rVV10 predicts that V3S4Se2 (space group P3m1) has a mean density of states in a window of roughly ±0.2 eV centred on EF of 0.424 states/eV per atom, a spin polarization near EF of -38.59 % and a max. atomic spin moment ms of 0.856 Bohr magnetons.
r²SCAN+D3(BJ) predicts that PbLa2I2 (space group R-3m) (+0.5% (001) biaxial strain) (remark: doubtful) has a me* of 0.43 mₑ.
r²SCAN+SOC gives Re2SSeTe2 (space group P3m1) a mean density of states in a window of roughly ±0.4 eV centred on EF of 0.770 states/eV per atom.
DFT-HSE06 predicts that KAlSeS (space group P-1) (P-1 order with 71% unlike pairs) has a theoretical density of 2.493 g/cm³ and a mean NN distance of 2.536 angstrom.
mBEEF predicts that C34H20F4O2 (space group P-1) (at 3 GPa) (remark: doubtful) has an orientationally averaged effective hole mass (harmonic average) of 1.429 mₑ.
HLE16 predicts that AlCrF6 (space group R-3) has a magnetic moment per atom of 0.4 μ_B/atom.
DFT-r2SCAN gives FeNi2Al3 (space group P4/mmm) a cell volume per atom of 12 Å3/atom.
DFT-r2SCAN gives Ti2HfSiO8 (space group Pmmn) a theoretical energy band gap of 2.1 eV.
MACE-MPA-0 (machine-learned potential) predicts that Ga4NiCo2Y (space group R-3m) (-1.5% uniaxial deformation along [0001]) has an E_strain of 1.404 meV atom⁻¹ and a uniaxial stress σ (positive in tension) of -1.943 GPa.
TASK gives AgScBaTe3 (space group Cmcm) a me* of 0.73 mₑ.
vdW-DF2 predicts that VMo3Te8 (space group Pmm2) has a heat of formation of -0.1 eV atom⁻¹.
DFT-HSE06 gives Au4Ti (space group I4/m) (+3% uniaxial deformation along [110]) a theoretical energy band gap of 0.0 eV.
PET-MAD-S 1.6 (machine-learned potential) predicts that Ta (space group Im-3m) (+1% biaxial strain in the (111) plane) has a cell volume per atom of 18 Å3/atom. As measured, unstrained Ta (Im-3m) has a volume of 18.06 Å³/atom (diffraction).
HSE12s predicts that Au3Cu5Co2Fe2 (space group Cm) (-1% (001) biaxial strain) has a theoretical energy band gap of 0.0 eV.
DFT-r2SCAN gives Bi2GeO5 (space group Cmc21) (-3% (001) biaxial strain) an a-axis length of 15.26 angstrom, a b-axis lattice constant of 5.356 angstrom, a lattice parameter c of 5.497 angstrom, a theoretical density of 8.436 g/cm³, a mean NN distance of 1.959 angstrom and a minimum distance from Ge to its nearest neighbors of 1.719 angstrom. In experiments on Bi2GeO5 (Cmc21), a = 15.667, b = 5.493, c = 5.376 Å (diffraction, on the paper's own axes).
OFR2 gives rock salt HgSe (space group Fm-3m) a cell volume per atom of 23 Å3/atom. Experiment gives HgSe (F-43m) a volume of 27.98 Å³/atom (diffraction).